First-principles data

According to PW91, hexagonal In1 Sc1 Se3 (P6₃/mmc) has a ΔE_f of -0.98 eV/atom.
At the r2SCAN level, tetragonal Hf1 Se8 Sn3 (P4̄m2) shows a calculated bandgap energy of 0.00 eV.
According to PBE, triclinic Ge1 N4 O2 Si2 Ti1 (P1) (remark: doubtful) has a reciprocal of the direction-averaged inverse hole effective mass of 2.810 mₑ.
At the PBEsol level, orthorhombic Pb1 S1 Sn1 Te1 (Pmm2) shows a volume of 29.1 Å³ per atom.
At the r2SCAN level, rhombohedral Cu2 Ga1 Sr1 (R3̄m) (ε_[0001] = +1%, uniaxial) shows an average transverse strain of -0.069 %.
At the PET-OMat-S (machine-learned potential) level, hexagonal Hg1 Pb1 Se2 (P6̄m2) (remark: doubtful: it includes the strain energy of another functional's geometry) shows a ΔE_f of -0.18 eV/atom.
According to PBE, tetragonal Ba1 P2 Pd2 (P4/mmm) (at a pressure of 2 GPa) (remark: without LO-TO splitting) has a highest Γ-point phonon frequency of 320 cm⁻¹.
According to PBEsol, monoclinic Mo5 N6 W1 (C2/m) has a ΔE_f of -0.57 eV/atom.
According to optB88-vdW, In2GaYN4 (Pm) has a volume of 15.6 Å³ per atom.
According to PET-OMAD-S+D3(BJ) (machine-learned potential), monoclinic ordered MoS₀.₅SeTe₀.₅ (P2₁/m) ((001)-plane biaxial strain: +2.4%, cell clamped out of plane) has an energy difference ΔE with respect to the unstrained lattice of 15.35 meV per atom and a mean in-plane stress σ_∥ (positive = tensile) of 5.057 GPa.
According to PBEsol, HfVO4 (Pc) has a ΔE_f of -3.01 eV/atom.
At the LDA level, ZrTiSi2 (Pmc21) shows an average DOS within approximately ±0.2 eV of the Fermi level of 0.295 states/eV per atom.
At the PBEsol level, Na2La2Sn3O10 (I4/mmm) shows a volume of 14.0 Å³ per atom.
According to WC, tetragonal ordered SnS₀.₈Se₀.₂ (I4/mmm) (remark: doubtful: it includes the strain energy of another functional's geometry) has a ΔE_f of -0.46 eV/atom.
According to r²SCAN+D3(BJ), monoclinic S1 Se3 Ta1 W1 (Pm) has a volume of 20.7 Å³ per atom.
According to PBE, trigonal ordered In₀.₅Ga₀.₅N (P3m1) (ε_[0001] = -0.5%, uniaxial) has a volume of 13.9 Å³ per atom.
According to PBEsol, Y2ScInN4 (R3m) has a softest optical mode frequency at q = 0 (negative if unstable) of 91.23 cm⁻¹ and a mean electronic dielectric constant ε_∞ of 9.947.
According to optB88-vdW, GaAlPSb (Pmm2) has a volume of 25.3 Å³ per atom.
According to PBE, orthorhombic O5 V1 W1 (Pmn2₁) has a ΔE_f of -2.20 eV/atom.
According to PBEsol, AlB2-type titanium diboride (at a pressure of 16 GPa) has an average DOS within approximately ±0.2 eV of the Fermi level of 0.117 states/eV per atom.
According to PBEsol, rhombohedral Al1 N2 Y1 (R3̄m) has a reciprocal of the direction-averaged inverse hole effective mass of 0.449 mₑ.
At the optB88-vdW level, trigonal C2 Pt1 Rb2 (P3̄m1) shows an electron effective mass m* of 0.30 mₑ.
At the PBEsol level, rhombohedral Hf1 O6 Sn1 Zn2 (R3) (biaxial ε_∥ = -2%, (0001) plane) (remark: doubtful) shows a strain perpendicular to the (0001) plane of 1.947 %.
At the PBEsol level, monoclinic Ge1 Sc2 Se2 Te2 (C2) shows a D_calc of 5.348 g/cm³, a mean distance to the closest neighbouring atom of 2.666 Å, a lattice parameter a of 7.904 Å, a b-axis length of 11.21 Å, a cell parameter along the c axis of 8.074 Å and an angle β between the conventional lattice vectors a and c of 91.38 deg.
According to LDA, monoclinic ordered Ge₀.₅Si₀.₅O₂ (C2) (ε_[001] = -0.5%, uniaxial) has an electron effective mass m* of 0.62 mₑ.
According to GFN1-xTB (tight binding), GaAl6PAs6 (Cm) has a softest optical mode frequency at q = 0 (negative if unstable) of 51.87 cm⁻¹.
At the PBEsol level, monoclinic As4 Li4 Ni1 Pd1 (C2/m) (biaxial ε_∥ = -1%, (001) plane) shows an average DOS within approximately ±0.2 eV of the Fermi level of 0.196 states/eV per atom, an energy difference ΔE with respect to the unstrained lattice of 1.423 meV per atom and a mean in-plane stress σ_∥ (positive = tensile) of -1.224 GPa.
At the PBE+D3(BJ) level, monoclinic As1 In2 Sb1 Se1 Te5 (Pm) ((001)-plane biaxial strain: +2%, cell clamped out of plane) shows an energy difference ΔE with respect to the unstrained lattice of 7.176 meV per atom and a mean in-plane stress σ_∥ (positive = tensile) of 1.935 GPa.
According to PBE, YTaO4 (I41md) (on the lattice of ScTaO4) has a calculated bandgap energy of 3.52 eV. When unstrained YTaO4 (phase not stated) is measured, the optical gap is 5.1 eV (absorbance spectrum).
According to r2SCAN, cubic Ag3 Pt1 (Pm3̄m) has a mean magnitude of the group velocity on the Fermi surface of 9.303 10⁵ m/s.
According to LDA, half-Heusler HfNiSn (F-43m) has a volume of 17.9 Å³ per atom. As measured, it has a volume of 18.76 Å³/atom (diffraction).
According to r2SCAN, a sheet of NiCl2 has an ionization potential of 7.33 eV.